hcp Mg in P63/mmc, -2.4% uniaxial strain along [11-20] by EAM (force field) => average volume per atom 22 A^3/atom [experiment: unstrained Mg (P63/mmc): volume 23.79 Å³/atom (diffraction)]
CaLiScIn in F-43m by PET-OMAD-S (machine-learned potential) => average volume per atom 24 A^3/atom
orthorhombic TiNbN2 (titanium niobium nitride) in Pmm2, no. 25 by PBEsol => average volume per atom 10 A^3/atom
tetragonal tantalum phosphide (TaP) in I41md, no. 109 by HISS => average volume per atom 15 A^3/atom
rhombohedral ordered In0.8Al0.2Sb in R3m, no. 160 by OFR2 => average volume per atom 33 A^3/atom
Li2Be2PAs in P-6m2 by N12 => average volume per atom 14 A^3/atom
trigonal GaSc3N3As in P3m1, no. 156 by SCAN => average volume per atom 16 A^3/atom
trigonal SrV2PdO8 (strontium vanadium palladium oxide) in P-3, no. 147 by LDA+U => average volume per atom 13 A^3/atom
orthorhombic hafnium digermanide (HfGe2) in Cmcm, no. 63 by rev-vdW-DF2 => average volume per atom 18 A^3/atom [experiment: volume 18.03 Å³/atom (diffraction)]
cubic Ti-Os-Co-Ga compound TiOsCoGa in F-43m, no. 216 by HSE06 => average volume per atom 13 A^3/atom
CdSiP2 in I-42d, -0.5% biaxial strain in the (001) plane by r2SCAN => average volume per atom 21 A^3/atom
rhombohedral ordered Cd0.75Hg0.25SbAs in R3m, no. 160, +1.5% biaxial strain parallel to (0001) by r2SCAN-L => average volume per atom 28 A^3/atom